DFT (PBEsol) gives Al1 Mg1 O5 P1 (space group P21/c) (+3.38% shear strain between [010] and [001]) an energy relative to the unstrained cell of 1.998 meV/atom and a shear stress of 1.498 GPa.
PET-OMAD-S (machine-learned potential) predicts that N3 O4 Sc3 Ti2 (space group I-4m2) (at 8 GPa) has a volume of 10.7 Å³/atom.
DFT (PBE) predicts that ordered Mg0.25Cd0.5Zn0.25O (space group P3m1) (-1.5% biaxial strain in the (11-20) plane, other dimensions held) has a mean distance to the nearest neighbour of 2.027 Å, a shortest distance from Mg to its first shell of neighbours of 1.944 Å and a longest distance from Mg to its first shell of neighbours of 2.043 Å.
MACE-MPA-0 (machine-learned potential) predicts that Nb1 O6 Pb2 Sn1 (space group I4/m) has a volume of 14.0 Å³/atom.
DFT (PBEsol) predicts that Ni3In2S2 (space group R-3m) has a lattice constant a of 5.319 Å, a lattice constant c of 13.40 Å, a density of 7.128 g/cm³ and a mean distance to the nearest neighbour of 2.300 Å. In the lab, Ni3In2S2 (R-3m) shows a = 5.375, c = 13.564 Å (shandite, rhombohedral, 300 K, hexagonal setting, powder XRD).
DFT-LDA predicts that MnP-type nickel monosilicide (space group Pnma) (+6.75% shear strain between [010] and [100]) has a computed band gap of 0.00 eV. Measurements on unstrained NiSi (Pnma) find a band gap of 0 eV (a metal, no gap).
DFT (PBE) predicts that SrGeSe3 (space group R32) has a volume of 28.5 Å³/atom.
revPBE gives alpha-ferrous sulphate (spins alternating (010) planes) a net magnetic moment of 0.00 μB/atom.
DFT (PBEsol) gives Cd3 Mg1 O6 Zn2 (space group P31m) (remark: doubtful: the gap is so narrow that the bands may be inverted) a hole mass (harmonic mean over directions) of 0.259 m_e.
MACE-MPA-0 (machine-learned potential) predicts that As1 B1 In1 Sb1 (space group R3m) has a bulk modulus of 56 GPa.
DFT (PBE) predicts that Cr1 Ir1 O4 (space group Cmmm) (remark: not the ground state) has a density of states within about 0.4 eV of the Fermi level of 0.468 states/eV per atom and a largest spin moment on one atom of 1.676 μB.
DFT (PBEsol) gives rock-salt magnesium sulphide (+1.5% biaxial strain in the (111) plane) a lattice constant a of 5.216 Å, a density of 2.639 g/cm³, a mean distance to the nearest neighbour of 2.608 Å, a shortest distance from Mg to its first shell of neighbours of 2.608 Å, a longest distance from Mg to its first shell of neighbours of 2.608 Å and a strain normal to the (111) plane of -0.843 %. Experiment gives unstrained MgS (Fm-3m) a density of 2.68 g/cm³ (pycnometry). Experiment gives unstrained MgS (cubic, Fm-3m) a = 5.2 Å (298 K).